DFT results

Formula	Symmetry	Case	Method	Volume [Å³/atom]	experimental value
PaTe₂	P3̄m1, no. 164	-	r2SCAN+rVV10	37	-
antiperovskite Ni₃InC	-	-	r2SCAN	11	-
Be₃Al₄O₉	P1, no. 1	-	HSE06	8	-
HfZnGaAl	Pmmm, no. 47	-	r2SCAN	16	-
Sc₆Pd₆CuAl₁₆	Fm3̄m, no. 225	-	r2SCAN	16	-
Mg₁₁Mo₁₂O₄₈	P1̄, no. 2	-	r2SCAN+U	13	-
MnGa₃Nb₁₁WO₃₆	P1, no. 1	-	r2SCAN	12	-
CuMgBeAlS₄	Pc, no. 7	-	r2SCAN	18	-
L10 TiRh	-	-	r2SCAN	15	volume 14.60 Å³/atom (diffraction)
CoRu₂Zn	P6̄m2, no. 187	-	r2SCAN	13	-
Ba₆CdNi₂W₃O₁₈	P3̄m1, no. 164	-	r2SCAN	14	-
Ag₁₅ZnSiP₁₅N₃₂	I4̄, no. 82	-	r2SCANh	11	-
LiThPtIn	F4̄3m, no. 216	-	r2SCAN	21	-
Zn₁₉Hf₂₀N₄₀	Cm, no. 8	-	r2SCAN	12	-
MnNi	Pnma, no. 62	-	r2SCAN	12	MnNi (P4/mmm): volume 11.89 Å³/atom (diffraction)
Li₃AlTe₃	Cmc2₁, no. 36	-	r2SCAN+rVV10	27	-
α-PbO2-type iridium(IV) oxide	-	-	r2SCAN	10	IrO2 (P42/mnm): volume 10.68 Å³/atom (diffraction)
Nd₂BI₃Br₆	P6₃/mcm, no. 193	-	r2SCAN	42	-
Ti₂CuHg	P4/nmm, no. 129	-	r2SCAN	16	-
Sc₉Al₄N₆	C2/m, no. 12	-	r2SCAN	14	-
Fe₅Sb₂Te₂	P4₂/m, no. 84	-	r2SCAN	20	-
Sr₂AuAs	Fm3̄m, no. 225	-	r2SCAN+rVV10	27	-
β-thallium(I) tellurite	-	-	r2SCAN	21	Tl2TeO3 (Pban): volume 20.17 Å³/atom (298 K, diffraction)
ZrGeTe	P4/nmm, no. 129	-	r2SCAN	24	volume 21.42 Å³/atom (diffraction)
YCuO₂	Pnma, no. 62	spin-restricted	r2SCAN+U	14	-
NaLi₅MgTe₄	Pmmn, no. 59	-	optB86b-vdW	27	-
C3H10PO3N	P21	-	r2SCAN+rVV10	8	volume 8.53 Å³/atom (150 K, diffraction)
KGeTaO5	Pna21	-	r2SCAN	15	volume 15.31 Å³/atom (diffraction)
La₆Ti₅TcSb₅AsO₃₆	C2, no. 5	-	r2SCAN	14	-
ordered Hg₀.₃₁₂₅Cd₀.₆₈₇₅P₂	P1, no. 1	-	r2SCAN+rVV10	23	-
Mg₂PtGa	P6₃/mmc, no. 194	-	r2SCAN	18	-
Sc4Hf3S12	C2/m	-	r2SCAN+D4	22	-